Measurements on WS2 (R3m) find an optical gap of 2.0 eV (nanostructure, 1 layer, 295 K, photoluminescence). A freestanding sheet of 3R-tungsten disulphide in R3m (2 ML) was studied in GGA-PBEsol, where its computed band gap equals 1.3 eV. The (11-20) facet of strontium tin selenide SrSnSe2 in R-3m (thickness t = 6.6 Å) was studied in GGA-PBE (remark: doubtful: the gap is so narrow that the bands may be crossed or inverted), where its computed band gap equals 0.1 eV. AlBSbP in I212121 was studied in HSE, where its computed band gap equals 0.8 eV. the titanium tin oxide Ti2SnO6 in C222 was studied in r²SCAN, where its computed band gap equals 4.1 eV. Ga2S2Se in Cc was studied in rev-vdW-DF2, where its computed band gap equals 1.0 eV. In the lab, bulk CoFe (phase not stated) shows a band gap of 0 eV (metallic, no gap). The (11-20) facet of CoFe intermetallic in R-3m (thickness t = 6.3 Å) was studied in GGA-PBE, where its computed band gap equals 0.0 eV. In experiments on LaNbO4 (monoclinic fergusonite, C2/c), the band gap is 4.35 eV (powder, UV-vis diffuse reflectance). LaNbO4 in I41/a was studied in PBE0@PBE, where its computed band gap equals 6.9 eV. ordered Hf0.5Ti0.5N in P-6m2 was studied in GGA-PBE, where its computed band gap equals 0.0 eV.